KGdTe2 in R-3m, +0.8% uniaxial strain along [0001]
functional: r2SCAN
volume: 36 Å³/atom
expt.: unstrained KGdTe2 (R-3m): volume = 35.66 Å³/atom (diffraction)